First-principles data

In2PSb in R3m, (11-20) surface, 8.8 Å film / PW91 / VBM depth below vacuum 4.8 eV
HCdOCl(112̄0) in P6₃mc, d_slab = 9.1 Å / GGA-PBE / VBM depth below vacuum 7.0 eV
SiO₂ (silicon(IV) oxide) in I4̄, (110)-oriented surface, d_slab = 12.5 Å / r²SCAN / VBM depth below vacuum 8.4 eV [experiment: SiO2 (amorphous): ionisation energy = 9.4 eV]
CdS (cadmium monosulfide), (112̄0)-oriented film, about 8 Å thick, with tellurium in place of the outermost sulfur / GGA-PBE / VBM depth below vacuum 5.6 eV
CdZnTe2 in Cm, (010) surface, 4.4 Å film / r²SCAN / VBM depth below vacuum 5.6 eV
HfVSi4 in Amm2, (010) surface, 7.1 Å film / DFT-LDA / VBM depth below vacuum 4.8 eV
ordered BiBr₀.₅Cl₂.₅, freestanding sheet / PBE+D3(BJ) (remark: doubtful) / VBM depth below vacuum 7.5 eV
rock-salt KCl in Fm-3m, (110) surface, 8.8 Å film / r²SCAN / VBM depth below vacuum 6.1 eV [experiment: KCl (Fm-3m): ionisation energy = 8.6 eV (slow-electron absorption)]
BaSrHgAs2 in P3m1, (11-20) surface, 6.9 Å film / GGA-PBE / VBM depth below vacuum 3.9 eV